Calculations on Pd8B3C (#89) (in the unit cell of Co8B3C) with DFT (PBEsol) yield a theoretical band gap of 0.00 eV.

With r2SCAN+D3(BJ)-ATM, we obtain for CdCN2 (R-3m) (-0.5% biaxial strain in the (0001) plane) a static dielectric constant of 10.6.

With rev-vdW-DF2, we obtain for epsilon-TaN (#189) (at p = 8 GPa) a volume of 11.0 Å³/atom. Experiment gives TaN (P-62m) at ambient pressure a volume of 11.34 Å³/atom (diffraction).

With DFT (PBEsol), we obtain for AgAlSe2 (silver aluminum selenide) (#156) (uniaxially strained by -1.5% along [1-100]) (remark: without LO-TO splitting) a highest zone-center phonon of 365 cm-1.

With EAM (force field), we obtain for intermetallic Ag3Al5 (#10) (remark: doubtful: it relaxed to a cell whose proportions differ from the given one's by over 8%; without LO-TO splitting) a highest zone-center phonon of 274 cm-1.

Calculations on Ba4As2HBr (R-3m) (+1.5% biaxial strain in the (0001) plane) with DFT (r2SCAN) (remark: without LO-TO splitting) yield a highest zone-center phonon of 593 cm-1.

With DFT (PBEsol), we obtain for Fe3Ir (Pm-3n) a bulk modulus of 183 GPa.

With DFT (r2SCAN), we obtain for Sc2CS (#160) (biaxial ε∥ = +2%, (0001) plane) a lowest optical phonon at the zone centre (negative if imaginary) of 197.7 cm⁻¹.